DFT results

Calculations on GaCo6InN2 [P4/mmm] with PET-OMat-S (machine-learned potential) (remark: without LO-TO splitting) yield a maximum zone-center phonon frequency (no LO-TO splitting) of 651 cm^-1.

Calculations on trigonal ordered AlP₀.₅As₀.₅ [P3m1, #156] with GW (G₀W₀@PBE) yield a theoretical minimum vertical band gap of 2.775 eV.

Calculations on cubic Ge1 Se2 [Pa3̄, #205] with LDA (remark: doubtful: it includes the strain energy of another functional's geometry) yield a formation energy of -0.06 eV/atom. In experiments on Ge1 Se2 (phase not stated), the formation enthalpy is -93.2 kJ/mol (single crystal, 298.15 K, mean of two discrepant calorimetric methods, uncertainty 12 kJ/mol, fluorine combustion).

With LDA, we obtain for a two-dimensional structure of Cl2 P2 V1 Zr1 (fixed ZrVAs₂Cl₂ cell) a density of states within about 0.2 eV of the Fermi energy of 0.727 states/eV per atom, a spin polarization near the Fermi level of 55.41 % and a max. atomic spin moment m_s of 0.686 μ_B.

With MS2, we obtain for hexagonal Be2 Cl1 La1 N2 [P6̄m2, #187] a formation energy of -0.85 eV/atom.

With MS2, we obtain for a two-dimensional structure of Pb1 S1 a reciprocal of the direction-averaged inverse hole effective mass of 0.174 mₑ.

Calculations on α-quartz SiO₂ [P3₁21, #152] (uniaxially strained by +1% along [0001]) with PBEsol (remark: without LO-TO splitting) yield a maximum zone-center phonon frequency (no LO-TO splitting) of 1142 cm^-1. Experiment gives unstrained SiO2 (P3221) a highest zone-centre phonon of 1157 cm⁻¹ (1.5 K, infrared reflectivity fit).

With PBE, we obtain for monoclinic Al2 Nb1 O8 Ta1 [Cm, #8] ((001)-plane biaxial strain: -1.5%) an a-axis lattice constant of 12.07 angstrom, a length of lattice vector b of 3.744 angstrom, a lattice constant c of 6.579 angstrom, a density ρ of 5.337 g/cm3, a mean nearest-neighbour distance of 1.860 angstrom and a d_min(Al–first shell) of 1.823 angstrom.